[HSE06@PBE] stishovite (SiO2) (space group P42/mnm), (100) surface, 12.7 Å film: theoretical VBM–CBM gap = 6.52 eV [lab value: bulk SiO2 (P42/mnm): optical gap = 8.75 eV (single crystal, 290 K, optical absorption threshold)]
[HSE06 hybrid DFT] Zn2SeTe (space group P3m1), (11-20) surface, 6.2 Å film: E_vac − E_CBM = 3.15 eV
[r2SCAN meta-GGA] Sn5SiC6 (space group P31m, #157): hole conductivity effective mass (directional harmonic mean) = 0.352 m0, polycrystalline shear modulus in the Voigt-Reuss-Hill approximation = 106.0 GPa, Young's modulus (Voigt–Reuss–Hill average) = 257.6 GPa, largest normal-mode wavenumber at the simulation cell's Brillouin-zone center = 740.1 cm-1, mixing energy relative to SiC and SnC in the P63mc structure = 27.94 meV per atom
[DFT (PBE)] MnNbP2(10-10) surface (space group P-3m1, #164), 11.5 Å thick: theoretical VBM–CBM gap = 0.00 eV
[HSE06@PBE] ordered W0.5Mo0.5S2, In dopant on a Mo site in a sheet, in-plane strain εxx = εyy = +1%, 16.7% In (remark: doubtful): ionization potential = 5.74 eV
[DFT (PBEsol)] Y2ScInN4(010) surface (space group C2/m, #12), 6.7 Å thick: surface energy per unit area = 2.08 J m-2
[MACE-MPA-0 (machine-learned potential)] beta-InGaO3: average volume per atom = 12.9 Å³ per atom [lab value: InGaO3 (P63/mmc): volume = 11.42 Å³/atom (diffraction)]
[PBE+D3(BJ)] AlSb (space group F-43m), (110) surface, 4.4 Å film (remark: doubtful: it includes the strain energy of another functional's geometry): surface energy per unit area = 0.68 J m-2
[DFT (PBE)] GeSi2N4 (space group I-42d): a = 6.606 Å, lattice constant c = 6.699 Å
[rSCAN] corundum-type In2O3 (space group R-3c) (remark: doubtful: it includes the strain energy of another functional's geometry): enthalpy of formation = -1.86 eV atom⁻¹ [lab value: formation enthalpy = -925.92 kJ/mol (α, 298 K)]
[PET-OMat-S (machine-learned potential)] SrPdCdGa2 (space group P4/nmm): bulk modulus B0 = 56 GPa
[r2SCAN meta-GGA] MnFeB2, (100) film, about 7 Å thick (on the ordered crystal's own axes), with Ru for the outermost Fe: total magnetic moment per atom = 0.84 Bohr magnetons per atom
[BLYP] L10 NiCu(110) surface, 3.5 Å thick: surface energy per unit area = 1.63 J m-2
[PET-MAD-S 1.6 (machine-learned potential)] Pb5S4Se (space group R-3m): lowest zone-center optical phonon frequency (negative if imaginary) = 29.83 cm-1
[DFT (PBEsol)] MgCdZnO3 (space group Cm, #8): average bond length from Zn to its 4 closest atoms = 1.997 Å
[DFT (PBE)] GeSi4 (space group R3m), neutral Ge vacancy (site 2 of 2), 30-atom cell: theoretical HOMO-LUMO gap = 0.000 eV
[SevenNet-0 (machine-learned potential)] ScGaAl2O6 (space group R3, #146), neutral Sc vacancy defect, 40 atoms per supercell, pure elements as reference: E_form = 12.34 eV
[r2SCAN+D3(BJ)] ordered InSe0.5S0.5 (space group P63mc, #186), two-dimensional crystal, 1L nanosheet (remark: doubtful: it includes the strain energy of another functional's geometry): enthalpy of formation = -0.66 eV atom⁻¹
[DFT (PBEsol)] CoCu (space group Pmmn): total magnetic moment per atom = 0.78 Bohr magnetons per atom
[DFT (PBEsol)] NbWTe2S2, two-dimensional crystal: average nearest-neighbor distance = 2.514 Å, thickness d from the bottommost to the topmost atom = 3.972 Å, a = 3.311 Å, b lattice parameter = 5.821 Å, average bond length from S to its 3 closest atoms = 2.410 Å, average bond length from Te to its 3 closest atoms = 2.769 Å
[DFT (PBE)] LiPtGa2 (space group Fm-3m): density of states N(E) averaged over approximately EF ± 0.4 eV = 0.229 states/eV per atom
[r2SCAN meta-GGA] c-BN(110) surface, 16.7 Å thick: ionization potential = 6.95 eV
[DFT (PBEsol)] Ta3ZrNb2N3 (space group Cm, #8): theoretical VBM–CBM gap = 0.00 eV
[r2SCAN meta-GGA] CsKGe2I6 (space group R3m) (remark: doubtful: the cell and its end members may not have kept one structure): mixing energy relative to CsGeI3 and KGeI3 in the R3m structure = 1.254 meV per atom